First-principles data

When fluorite-type germania is calculated with DFT-HSE06, the calculated Eg is 1.21 eV. Measurements on GeO2 (rutile, P42/mnm) find a band gap of 4.68 eV.

We ran MS1 on Pt₂Si (diplatinum silicide) (I4/mmm) ((100) in-plane biaxial strain of +2.4%) and found that its mean atomic volume is 15.4 Å³ per atom. Experiment gives unstrained Pt2Si (I4/mmm) a volume of 15.49 Å³/atom (diffraction).

We ran DFT-r2SCAN on CuIrNi (I4mm) (at 2.5 GPa) and found that its DOS near EF (about ±0.2 eV) is 1.218 states/eV per atom and its Fermi velocity averaged over the Fermi surface is 2.746 10⁵ m/s.

We ran DFT-HSE06 on Cu₂Se₃Si (Imm2) and found that its mean atomic volume is 21.0 Å³ per atom.

We ran DFT-r2SCAN on NbS₂ (niobium disulfide) (R3̄m) and found that its DOS near EF (about ±0.2 eV) is 0.613 states/eV per atom and its Fermi velocity averaged over the Fermi surface is 4.399 10⁵ m/s.

We ran HISS on F₅ScSr (P1̄) (same cell size and shape as SrAuF₅) and found that its calculated Eg is 7.24 eV.

We ran TASK on Ag₂BaS₄Sn (I222) and found that its calculated Eg (direct) is 1.872 eV.

When Al5P4Sb (I-4) is calculated with PET-OMat-S (machine-learned potential) (remark: without LO-TO splitting), the ω_max(Γ) is 416 cm-1.

When PbPtS (Pca2₁) is calculated with SCAN, the DOS near EF (about ±0.4 eV) is 0.100 states/eV per atom.

When MgPt2Cd (I4/mmm) is calculated with MACE-MPA-0 (machine-learned potential), the ΔEf is -0.60 eV per atom.

We ran DFT-HSE06 on C₅Mo₂Si₃ (R3m) (-1% uniaxial deformation along [0001]) and found that its calculated Eg is 0.00 eV.

When Al₅As₂InP₄ (P3m1) (same cell size and shape as InAl₅P₄Sb₂) is calculated with DFT-r2SCAN, the calculated Eg (direct) is 1.367 eV.

When La2PbSnO6 (R-3) is calculated with PET-OMAD-S (machine-learned potential) (remark: without LO-TO splitting), the ω_max(Γ) is 555 cm-1.

We ran vdW-DF3-opt2 on Au₃Ta (P4/mmm) and found that its mean atomic volume is 17.4 Å³ per atom.

We ran EAM (force field) on Ag₂Cu₃Ni (P3̄m1) (+2% uniaxial deformation along [0001]) (remark: without LO-TO splitting) and found that its ω_max(Γ) is 249 cm-1.

We ran HISS on ordered Mg₃Si₀.₅Sn₀.₅ (Amm2) and found that its calculated Eg is 0.00 eV.